Computed values

As measured, unstrained PdTe2 (P-3m1) has a volume of 23.90 Å³/atom (113 K, diffraction). PdTe2 (P-3m1, No. 164) (-3% [11-20] uniaxial strain) was studied in PET-MAD-S 1.6 (machine-learned potential), where its volume per atom equals 25 Å³ per atom.

CoAl5 (P2/m, No. 10) was studied in DFT (PBEsol), where its longitudinal sound velocity v_l (polycrystalline) equals 7.199 km/s, its polycrystalline transverse sound velocity equals 4.061 km/s and its Debye temperature from elastic constants equals 553.6 K.

Within DFT (r2SCAN), Cs2AgYCl6 (Fm-3m) is found to have a volume per atom of 31 Å³ per atom.

TiTaW2 (Cmm2, No. 35) was studied in DFT (r2SCAN), where its compression modulus equals 219 GPa.

In the lab, AgBr (Fm-3m) shows a band gap of 2.5 eV (powder, UV-vis diffuse reflectance). rock-salt AgBr (Fm-3m) was studied in GW (G0W0 from PBE), where its calculated band gap E_g equals 1.7 eV.

omeiite (OsAs2) (Pnnm) was studied in DFT (PBEsol) (remark: without LO-TO splitting), where its top zone-centre optical mode equals 324 cm⁻¹.

Within PET-OMAD-S+D3(BJ) (machine-learned potential), BAl2P3 (Imm2) is found to have an orientation-averaged phonon thermal conductivity at 300 K of 67.05 W/mK and a Tr(κ_L)/3 at 300 K with zero isotopic mass variance of 67.44 W/mK.

When Ag2S (P21/c) is measured, the volume is 18.95 Å³/atom (diffraction). Ag2S (Pn-3m, No. 224) was studied in DFT (PBEsol), where its volume per atom equals 25 Å³ per atom.

B2 CoAl (+1.5% [110] uniaxial strain) was studied in SevenNet-l3i5 (machine-learned potential) (remark: without LO-TO splitting), where its top zone-centre optical mode equals 309 cm⁻¹.

Measurements on unstrained ZnTe (cubic, F-43m) find a band gap of 2.25 eV (300 K). Within GW (G0W0 from PBEsol), ZnTe (biaxial ε_∥ = +1%, (001) plane) is found to have a calculated minimum vertical band gap of 2.129 eV.

B2 TiRu (biaxial ε_∥ = +3%, (110) plane) was studied in DFT (r2SCAN), where its lowest zone-center optical phonon frequency (negative if imaginary) equals 197.3 cm⁻¹, its total EPC strength λ equals 0.135 and its electronic mean free path ℓ at 300 K equals 33.42 nm.

Experimentally, Ga2O3 (alpha (corundum, rhombohedral), R-3c) has an electron mass of 0.316 m_e (film, along c, infrared ellipsometry). Within DFT (PBEsol), alpha-Ga2O3 (R-3c) is found to have a conduction-band effective mass of 0.23 m_e.

Within DFT (r2SCAN), WIr2Ti (P4/mmm, No. 123) is found to have an enthalpy of formation of -0.6 eV per atom.

Experimentally, BN (F-43m) has a thermal conductivity of 6 W/(cm K) (cubic, polycrystal). Within DFT (PBEsol), BN (F-43m) is found to have an orientation-averaged phonon thermal conductivity at 300 K of 866.8 W/mK and a Tr(κ_L)/3 at 300 K with zero isotopic mass variance of 1814 W/mK.

ZrOs (Pm-3m, No. 221) was studied in DFT-LDA (remark: doubtful), where its mean Fermi velocity ⟨v_F⟩ equals 7.162 10⁵ m/s.

wulfenite (PbMoO4) (I41/a, No. 88) was studied in HSE06@PBE, where its calculated band gap E_g equals 3.8 eV.

IrAu (P-6m2, No. 187) was studied in DFT (r2SCAN), where its net magnetization equals 0.3 μB/atom.

Within DFT (r2SCAN), half-Heusler MgCuBi (F-43m) is found to have a mean density of states in a window of roughly ±0.2 eV centred on E_F of 0.149 states/eV per atom.

D022 TiAl3 (I4/mmm, No. 139) (-0.8% [001] uniaxial strain) was studied in DFT (PBEsol), where its mean density of states in a window of roughly ±0.2 eV centred on E_F equals 0.442 states/eV per atom, its mean Fermi velocity ⟨v_F⟩ equals 4.534 10⁵ m/s, its ħω_p (directional average) equals 4.238 eV, its in-plane Drude plasma frequency equals 4.359 eV, its ħω_p,c equals 3.984 eV and its ρ_0λ averaged over transport directions equals 14.23 10⁻¹⁶ Ω m².

Al2AsSb (P-4m2, No. 115) (under biaxial strain of +1.5% in the (001) plane, other dimensions fixed) was studied in DFT (r2SCAN), where its directionally averaged hole effective mass (harmonic mean) equals 0.212 m_e, its energy relative to the unstrained structure equals 5.089 meV atom⁻¹ and its average in-plane stress (tensile positive) equals 2.058 GPa.

xenotime-type ScPO4 was studied in PET-OMAD-S (machine-learned potential), where its C44 equals 96.16 GPa, its Γ-point frequency of the computational cell's topmost phonon branch equals 1052 cm⁻¹, its Poisson's ratio from the Hill-averaged bulk and shear moduli equals 0.275, its longitudinal sound velocity v_l (polycrystalline) equals 8.528 km/s, its polycrystalline transverse sound velocity equals 4.753 km/s and its Debye temperature from elastic constants equals 720.4 K.

In the lab, unstrained AlSb (F-43m) shows a volume of 28.86 Å³/atom (diffraction). Within DFT (PBE), AlSb (+1.5% [110] uniaxial strain) is found to have a volume per atom of 30 Å³ per atom.

As measured, GeS (Pnma) has a volume of 20.48 Å³/atom (diffraction). Within DFT (PBEsol), GeS (R3m, No. 160) is found to have a volume per atom of 19 Å³ per atom.

Experiment gives SiO2 (quartz, P3121) at ambient pressure a band gap of 9.0 eV (approximate). low quartz (SiO2) (8 GPa) was studied in DFT (PBEsol), where its calculated band gap E_g equals 6.2 eV.